First-principles data

r2SCAN run on Nb2N3 (Immm) finished: mass density = 6.28 g/cm³, energy relative to competing phases = 28 meV/atom, atomization energy per atom = 6.56 eV atom⁻¹, electronic DOS g(EF) = 0.26 per eV per atom
RPA on RPBE's orbitals, for r²SCAN+rVV10's lowest face run on NbS (P4/nmm) finished: γ_RPA = 0.49 J/m2
r2SCAN run on Pt2NiHf3 (Cmcm) finished: G = 52 GPa, Young's modulus (Y) = 142 GPa
r2SCAN run on Ag3VO4 (C2/c) finished: formation energy from the elements = -1.27 eV atom⁻¹
a learned potential, on a structure that the potential relaxed and DFT didn't run on In4Co3Rb (R-3m) finished: equilibrium volume V0 from ML force field relaxation only (no DFT relaxation) = 22.25 Å3/atom, MLIP formation energy (MLIP-relaxed structure, no DFT relaxation) = -0.014 eV atom⁻¹, ML-potential decomposition energy (negative if stable, structure relaxed by the potential and not by DFT) = 82 meV/atom
r²SCAN+U+rVV10 run on CuSiO3 (Pmma) finished: cell volume per atom = 12.6 Å3/atom; vs measured: CuSiO3 (R-3): volume 15.50 Å³/atom (diffraction)
r2SCAN run on FeNi3Si2P10 (P-1), (-111) surface, no spin finished: surface energy = 1.20 J/m2
r2SCAN run on Zr3Bi2N2 (P-3m1) finished: formation energy from the elements = -1.18 eV atom⁻¹
r²SCAN+rVV10 run on AgTiP2S6 (C2) (remark: the magnetic order is undecided) finished: magnetic moment = 0.10 μB per atom
r²SCAN+rVV10 run on Bi3AuPd (Pm) finished: formation energy from the elements = -0.09 eV atom⁻¹
r2SCAN run on Ru5Ta3B2 (P4/mbm) finished: mass density = 13.44 g/cm³, energy relative to competing phases = -57 meV/atom, atomization energy per atom = 7.36 eV atom⁻¹, electronic DOS g(EF) = 0.12 per eV per atom
HSE06 run on PdF2 (Pbca) finished: formation energy from the elements = -1.38 eV atom⁻¹; vs measured: PdF2 (P42/mnm): formation enthalpy -1.71 eV per atom (at 298 K, by solution calorimetry)